Simulation summary

Calculations on monoclinic Zr3Sc2C4 (space group C2/m, monoclinic) with vdW-DF2 yield a DOS within ~0.2 eV of E_F of 0.439 states/eV per atom.

Calculations on the (110) surface of tetragonal InIr4Y5 (space group P4/mmm, tetragonal) (t_film = 7.1 Å) with r²SCAN+SOC (remark: doubtful) yield a DOS within ~0.2 eV of E_F of 0.521 states/eV per atom.

With PBEsol+D3(BJ), we obtain for a thin film exposing the (100) face of Mg3Si2 (t ≈ 8 Å, outermost Mg atoms replaced with In) a DOS within ~0.2 eV of E_F of 0.347 states/eV per atom.

With DFT-LDA, we obtain for the (110) surface of tetragonal InMnHf2 (space group P4/mmm, tetragonal) (t_film = 6.6 Å) a DOS within ~0.2 eV of E_F of 1.005 states/eV per atom.

With HSE06 hybrid DFT, we obtain for trigonal RuMo2TiN4 (space group P-3m1, trigonal) a DOS within ~0.2 eV of E_F of 0.510 states/eV per atom.

With DFT (PBEsol), we obtain for the (10-10) surface of hexagonal Ni3V (space group P6_3/mmc, hexagonal) (t_film = 8.5 Å) a DOS within ~0.2 eV of E_F of 0.738 states/eV per atom.

With r2SCAN meta-GGA, we obtain for the (100) surface of orthorhombic Ga2InAuLa (space group Imm2, orthorhombic) (t_film = 8.7 Å) a DOS within ~0.2 eV of E_F of 0.592 states/eV per atom.

With rev-vdW-DF2, we obtain for rhombohedral ZnAgPdBa (space group R3m, rhombohedral) a DOS within ~0.2 eV of E_F of 0.402 states/eV per atom and a Fermi velocity averaged over the Fermi surface of 5.651 10⁵ m/s.

Calculations on a thin film exposing the (100) face of Al2GaV5 (film thickness ca. 9 Å, Miller indices {110} in the underlying tetragonal lattice, Mg substitution at the outermost Al positions) with DFT-LDA yield a DOS within ~0.2 eV of E_F of 0.928 states/eV per atom.

With r²SCAN+SOC, we obtain for the (311) surface of purple plague (AuAl2) (space group Fm-3m) (12.7 Å film) a DOS within ~0.2 eV of E_F of 0.412 states/eV per atom.

Calculations on the (100) surface of tetragonal Cr8N (space group P4_2/mnm, tetragonal) (t_film = 16.5 Å) with OFR2 yield a DOS within ~0.2 eV of E_F of 0.941 states/eV per atom.

Calculations on the (100) surface of Ti2Nb5Mo (space group I4/mmm) (9.1 Å film) with r2SCAN meta-GGA yield a DOS within ~0.2 eV of E_F of 1.373 states/eV per atom.

With BEEF-vdW, we obtain for rhombohedral AuMn2C (space group R-3m, rhombohedral) a DOS within ~0.2 eV of E_F of 0.602 states/eV per atom, a Fermi velocity averaged over the Fermi surface of 2.965 10⁵ m/s, a spin polarization near E_F of -21.83 % and a largest on-site spin moment of 2.507 μB.

With HSE06 hybrid DFT, we obtain for hexagonal triiron silicide (space group P6_3/mmc, hexagonal) a DOS within ~0.2 eV of E_F of 0.315 states/eV per atom, a spin polarization near E_F of -20.23 % and a largest on-site spin moment of 2.728 μB. In experiments on Fe3Si (Fm-3m), the ordered moment is 1.2 μB (for Fe).

With DFT-LDA, we obtain for tetragonal NiPt2Co (space group I4/mmm, tetragonal) a DOS within ~0.2 eV of E_F of 1.418 states/eV per atom, a Fermi velocity averaged over the Fermi surface of 2.822 10⁵ m/s, a spin polarization near E_F of -45.53 % and a largest on-site spin moment of 1.821 μB.

With BLYP, we obtain for the (100) surface of orthorhombic CuAu2 (space group Pnma, orthorhombic) (t_film = 8.3 Å) a DOS within ~0.2 eV of E_F of 0.314 states/eV per atom.

Calculations on the (100) surface of monoclinic PtTe5 (space group P2/m, monoclinic) (t_film = 15.3 Å) with DFT-LDA (remark: doubtful) yield a DOS within ~0.2 eV of E_F of 0.526 states/eV per atom.

Calculations on tetragonal CuSc3Mg2 (space group P4/mmm, tetragonal) with OFR2 yield a DOS within ~0.2 eV of E_F of 0.884 states/eV per atom.

Calculations on a (11-20) film of SrRh2Zn (about 11 Å thick (on the ordered crystal's own axes), with Co for the outermost Rh) with DFT-LDA yield a DOS within ~0.2 eV of E_F of 1.085 states/eV per atom, a spin polarization near E_F of -57.54 % and a largest on-site spin moment of 1.552 μB.

With PBEsol+U+SOC, we obtain for NdCo2As2 (space group I4/mmm) a DOS within ~0.2 eV of E_F of 1.287 states/eV per atom, a largest on-site spin moment of 3.344 μB and a highest atom-resolved orbital moment m_L in absolute value of 1.752 μB.

Calculations on the (110) surface of tetragonal In2CuPd3 (space group P4/mmm, tetragonal) (t_film = 9.2 Å) with HSE06 hybrid DFT yield a DOS within ~0.2 eV of E_F of 0.352 states/eV per atom.

Calculations on tetragonal TiPrGe (space group P4/nmm, tetragonal) with PBEsol+SOC yield a DOS within ~0.2 eV of E_F of 3.349 states/eV per atom, a largest on-site spin moment of 2.006 μB and a highest atom-resolved orbital moment m_L in absolute value of 1.691 μB.

With vdW-DF2, we obtain for Hf2GaC (space group R-3m) a DOS within ~0.2 eV of E_F of 0.289 states/eV per atom and a Fermi velocity averaged over the Fermi surface of 6.237 10⁵ m/s.

With DFT (PBEsol), we obtain for the (100) surface of orthorhombic Ga2Ta4N (space group Pbam, orthorhombic) (t_film = 3.6 Å) a DOS within ~0.2 eV of E_F of 1.167 states/eV per atom.

With HSE06 hybrid DFT, we obtain for the (110) surface of NbRu5Si4 (space group P4/mmm) (6.2 Å film) (remark: doubtful) a DOS within ~0.2 eV of E_F of 0.334 states/eV per atom.

Calculations on tetragonal Al2ZnW (space group I-4m2, tetragonal) with r2SCAN meta-GGA yield a DOS within ~0.2 eV of E_F of 0.124 states/eV per atom.

Calculations on the (311) surface of A15 tungsten (t_film = 5.9 Å) with r2SCAN meta-GGA yield a DOS within ~0.2 eV of E_F of 0.847 states/eV per atom.

With DFT-LDA, we obtain for the (11-20) surface of SrNiCuSi (space group R3m) (6.1 Å film) a DOS within ~0.2 eV of E_F of 0.778 states/eV per atom.

Calculations on a thin film exposing the (11-20) face of Al5NiCo2Ru2 (approximately 8 Å thick, indexed in the ordered unit cell, with Si on the outermost Al sites) with DFT (PBEsol) yield a DOS within ~0.2 eV of E_F of 0.550 states/eV per atom and a spin polarization near E_F of -2.16 %.

With DFT-LDA, we obtain for the (0001) surface of Au2Ga2Sb (space group P63/mmc) (19.2 Å film) (remark: doubtful) a DOS within ~0.2 eV of E_F of 0.268 states/eV per atom.

With r²SCAN+SOC, we obtain for the (101) surface of tetragonal Ir3Hf2Mg (space group P4/mmm, tetragonal) (t_film = 12.0 Å) a DOS within ~0.2 eV of E_F of 0.415 states/eV per atom.

With DFT (PBEsol), we obtain for the (0001) surface of D019 Ir3Mo (t_film = 4.4 Å) a DOS within ~0.2 eV of E_F of 1.094 states/eV per atom.